As measured, Bi2Te3 (R-3m) has a volume of 33.95 Å³/atom (diffraction).
Task: estimate the HSE06+D3 result for tellurobismuthite (dibismuth tritelluride).
Answer: volume 34.6 Å³/atom

Task: estimate the SG4 result for Li2GeSe3 (Imm2) (remark: without LO-TO splitting).
Answer: highest zone-center phonon frequency 362 cm-1

Task: estimate the DFT-PBEsol result for Al₃CuSm₆Zn₂ (Cmmm).
Answer: density 6.828 g/cm³, mean distance to the nearest neighbour 3.104 Å, lattice constant a 5.067 Å, lattice constant b 15.21 Å, lattice constant c 7.432 Å and mean distance from Zn to its 8 nearest neighbours 3.114 Å

Task: estimate the DFT-PBEsol result for AuCaCuLa (F4̄3m).
Answer: bulk modulus 62 GPa

Task: estimate the DFT-r2SCAN result for AlBN₂ (Pmn2₁) (+3% biaxial strain in the (100) plane).
Answer: energy relative to the unstrained cell 27.85 meV/atom and mean in-plane stress, positive in tension 18.22 GPa

Task: estimate the DFT-r2SCAN result for CsLiO₂Zn (P3m1).
Answer: mean electron effective mass 0.34 m_e

Q: What does r2SCAN-L give for AgCuGeTe₄Zn (I4̄) (remark: doubtful: it includes the strain energy of another functional's geometry)?
A: The formation energy is -0.19 eV/atom.

Task: estimate the DFT-PBEsol result for Al₃NP₂ (P6₃mc) (at 5 GPa) (remark: without LO-TO splitting).
Answer: highest zone-center phonon frequency 737 cm-1